{"formula": "rhombohedral GeTe", "case": "biaxially strained by -2% in the (0001) plane", "xc": "GW (G₀W₀@PBE)", "remark": "doubtful: the gap is so narrow that the bands may be crossed or inverted", "calculated bandgap [eV]": 0.12, "measured": "unstrained GeTe (R3m): optical gap 0.8 eV (crystalline, approximate absorption edge, probably Burstein-shifted above the true gap)"}
{"formula": "tetragonal CdZnSe₂", "sg": "P-4m2", "case": "pressurized to 4 GPa", "xc": "MS2", "calculated bandgap [eV]": 1.33, "measured": "CdZnSe2 (alloy, F-43m) at ambient pressure: band gap 2.1 eV (experimental value quoted from Adachi's 2009 compilation)"}
{"formula": "zinc-blende GaP", "case": "+2.4% equibiaxial strain in (001), other strain components zero", "xc": "PBE0@PBE", "calculated bandgap [eV]": 2.75, "measured": "unstrained GaP (zincblende, F-43m): band gap 2.2 eV (300 K)"}
{"formula": "cubic LiMgAs", "sg": "F-43m", "case": "pressurized to 20 GPa", "xc": "HSE03", "calculated bandgap [eV]": 1.51}
{"formula": "hcp Hf", "case": "sheared by +2.25% between the [1-100] and [11-20] axes", "xc": "PBEsol", "calculated bandgap [eV]": 0.00, "measured": "unstrained Hf (P63/mmc): band gap 0 eV (a metal, no gap)"}
{"formula": "Pb2MgWO6", "sg": "Fm-3m", "case": "on the lattice of Ba2MgWO6", "xc": "PBEsol0", "calculated bandgap [eV]": 4.50}
{"formula": "rock-salt BaS", "sg": "Fm-3m", "case": "biaxially strained by +0.75% in the (111) plane", "xc": "RPBE", "calculated bandgap [eV]": 2.37, "measured": "unstrained BaS (rock salt, Fm-3m): band gap 3.8 eV (indirect)"}
{"formula": "B11 ZrAg", "sg": "P4/nmm", "case": "+1.2% uniaxial strain along [110]", "xc": "rVV10", "calculated bandgap [eV]": 0.00}
{"formula": "antifluorite K₂Te", "case": "under uniaxial strain of +1% in the [001] direction", "xc": "r²SCAN", "calculated bandgap [eV]": 2.56}
{"formula": "cubic LiMgP", "sg": "F-43m", "case": "in the unit cell of LiMgAs", "xc": "HSE06", "calculated bandgap [eV]": 2.23, "measured": "unstrained LiMgP (F-43m): band gap 2.43 eV (optical)"}
{"formula": "zinc-blende GaAs", "sg": "F-43m", "case": "pressurized to 2 GPa", "xc": "PBE0@PBE", "calculated bandgap [eV]": 2.18, "measured": "GaAs (F-43m) at ambient pressure: band gap 1.35 eV (direct)"}
{"formula": "zinc-blende ZnO", "case": "biaxially strained by +1% in the (001) plane", "xc": "PBE0@PBE", "calculated bandgap [eV]": 3.12, "measured": "unstrained ZnO (zinc blende, F-43m): band gap 3.27 eV"}
{"formula": "Mg2Si", "sg": "Fm-3m", "case": "+1.5% uniaxial strain along [001]", "xc": "HSE06", "calculated bandgap [eV]": 0.55, "measured": "unstrained Mg2Si (Fm-3m): band gap 0.77 eV (extrapolated to 0 K)"}
{"formula": "tetragonal YGaN₂", "sg": "P-4m2", "case": "in the unit cell of InGaN₂", "xc": "HSE06", "calculated bandgap [eV]": 1.84}
{"formula": "rock-salt LiI", "xc": "GW (G₀W₀@PBE)", "calculated bandgap [eV]": 5.95, "measured": "band gap 5.9 eV"}
{"formula": "galena (PbS)", "sg": "Fm-3m", "xc": "GW (G₀W₀@PBE)", "calculated bandgap [eV]": 0.61, "measured": "band gap 0.41 eV (powder, diffuse reflectance)"}